Calculated properties

Crystal & Symmetry & System & Theory & Remark & Result & experiment \\
\hline
Pb$_2$Pd & I4/mcm & - & GGA-PBEsol & - & average volume per atom 23 Å³ per atom & volume 22.95 Å³/atom (diffraction) \\
GaSc$_3$YN$_5$ & R3m & - & r²SCAN & - & E$_{form}$ -1.7 eV/atom & - \\
Sn$_2$HfN$_4$ & Pm & - & GGA-PBE & - & electron band mass 0.22 m0 & - \\
Sn$_2$Fe$_3$Mn$_3$ & P$\bar{6}$m2 & - & GGA-PBE & - & calculated E$_{gap}$ 0.0 eV & - \\
WGe & Pmma & - & GGA-PBE & - & calculated E$_{gap}$ 0.0 eV & - \\
CsH2AsO4 & P21/m & -0.5% uniaxial strain along [100] & GGA-PBE & - & calculated minimum direct band gap 3.907 eV & - \\
Au2Ag2In & P3m1 & - & GGA-PBEsol & - & E$_{form}$ 0.0 eV/atom & - \\
B1 lanthanum arsenide & - & -1% biaxial strain in the (001) plane & GGA-PBEsol & - & average volume per atom 28 Å³ per atom & unstrained LaAs (Fm-3m): volume 28.72 Å³/atom (diffraction) \\
rock-salt zirconium carbide & Fm$\bar{3}$m & - & GGA-PBEsol & - & elastic stiffness constant C$_{44}$ 155.4 GPa; Poisson's ratio (Hill) 0.209; polycrystalline longitudinal elastic wave velocity v$_l$ 8.309 km s⁻¹; transverse acoustic velocity v$_T$ in polycrystalline form 5.040 km s⁻¹; Debye temperature from elastic constants 709.9 K & C44 159 GPa (rock salt, single crystal), Poisson's ratio 0.196 (cubic, polycrystal, 293 K), longitudinal speed of sound 8.24 km/s (298 K), Debye temperature 690 K (NaCl type, from elastic constants) \\
half-Heusler BiCoZr & - & - & GW (G0W0@PBE) & - & calculated minimum direct band gap 1.766 eV & - \\
bcc Fe & Im-3m & - & LDA & - & DOS near E$_F$ (about ±0.2 eV) 0.901 states/eV per atom; avg. Fermi velocity v$_F$ 4.228 10⁵ m/s; degree of spin polarisation around E$_F$ 45.55 %; Hill shear modulus 106.1 GPa; E$_{Hill}$ 278.0 GPa; elastic stiffness constant C$_{11}$ 346.9 GPa & shear modulus 80.26 GPa (298 K), Young's modulus 211.4 GPa (293 K, soft iron), C11 228 GPa (single crystal, 298 K, adiabatic) \\
Al$_2$SeS & P$\bar{6}$m2 & - & GW (G0W0@PBE) & - & calculated E$_{gap}$ 2.2 eV & - \\
GaInO3 & Cm & - & GGA-PBEsol & - & E$_{form}$ -1.7 eV/atom & - \\
silicon & I4/mmm & - & LDA & - & average volume per atom 14 Å³ per atom & Si (Fd-3m): volume 20.02 Å³/atom (298 K, diffraction) \\
SnSi$_3$ & P3m1 & - & GGA-PBE & - & Hill shear modulus 44.03 GPa; E$_{Hill}$ 108.6 GPa; elastic stiffness constant C$_{11}$ 129.3 GPa; elastic stiffness constant C$_{12}$ 40.63 GPa; elastic stiffness constant C$_{13}$ 27.70 GPa; elastic stiffness constant C$_{33}$ 162.0 GPa & - \\
CdHgZnS3 & P3m1 & - & Stillinger-Weber (force field) & without LO-TO splitting & highest-frequency Γ mode without LO–TO splitting 444 1/cm & - \\
CsTeSeO$_6$ & Imma & - & SevenNet-l3i5 (machine-learned potential) & without LO-TO splitting & highest-frequency Γ mode without LO–TO splitting 538 1/cm & - \\
ZnMgO$_2$ & P4/mmm & - & GGA-PBEsol & - & average volume per atom 10 Å³ per atom & - \\
B2 YIn & Pm$\bar{3}$m & - & r²SCAN & - & density 6.394 g/cm^3; mean nearest-neighbour distance 3.251 Å; a 3.754 Å; average In-site bond length (8 nearest neighbors) 3.251 Å & a = 3.81 Å (diffraction) \\
Ir$_3$Ru$_4$ & P3m1 & - & CHGNet 0.3.0 (machine-learned potential) & - & average volume per atom 14 Å³ per atom & - \\
cubic cesium lead bromide & Pm$\bar{3}$m & -1.6% uniaxial strain along [111] & PW91 & - & average volume per atom 43 Å³ per atom & unstrained CsPbBr3 (Pm-3m): volume 40.45 Å³/atom (diffraction) \\
FeSc$_2$NaO$_6$ & R$\bar{3}$ & on the lattice of NaLa2FeO6 & PBE0 & - & maximum spin magnetic moment on a single atom 2.740 μ_B & - \\
MnFe2Ni3 & Pmmm & -3.6% biaxial strain in the (100) plane & GGA-PBE & - & net magnetic moment μ 1.3 μ_B/atom & - \\
TiHf$_2$O$_6$ & P$\bar{3}$m1 & - & optB88-vdW & - & electron band mass 1.99 m0 & - \\
Ba2PbSnF8 & P4mm & - & PBE+D3(BJ) & - & electron band mass 0.64 m0 & - \\
Al$_3$CrO$_6$ & R3 & - & r²SCAN & - & maximum spin magnetic moment on a single atom 2.865 μ_B & - \\
ZrHfN$_2$ & C2/m & +2% uniaxial strain along [100] & optB88-vdW & - & DOS near E$_F$ (about ±0.4 eV) 0.317 states/eV per atom & - \\
Hg$_2$SSe & P$\bar{4}$m2 & - & PET-OMat-S+D3(BJ) (machine-learned potential) & - & elastic stiffness constant C$_{44}$ 22.94 GPa; Poisson's ratio (Hill) 0.363; polycrystalline longitudinal elastic wave velocity v$_l$ 3.078 km s⁻¹; transverse acoustic velocity v$_T$ in polycrystalline form 1.428 km s⁻¹; Debye temperature from elastic constants 158.3 K & - \\
MnFeGa4O8 & F-43m & - & GGA-PBEsol & not the ground state; doubtful & DOS near E$_F$ (about ±0.4 eV) 0.208 states/eV per atom; degree of spin polarisation around E$_F$ -95.45 % & - \\
Pd$_6$PtFe$_7$ & P4/mmm & -0.75% biaxial strain in the (001) plane & SevenNet-l3i5 (machine-learned potential) & - & average volume per atom 14 Å³ per atom & - \\
MgZn3O4 & Cc & - & r²SCAN & - & average volume per atom 12 Å³ per atom & - \\
Zn$_2$MgO$_3$ & Imm2 & +1.2% uniaxial strain along [001] & SevenNet-0 (machine-learned potential) & - & average volume per atom 12 Å³ per atom & - \\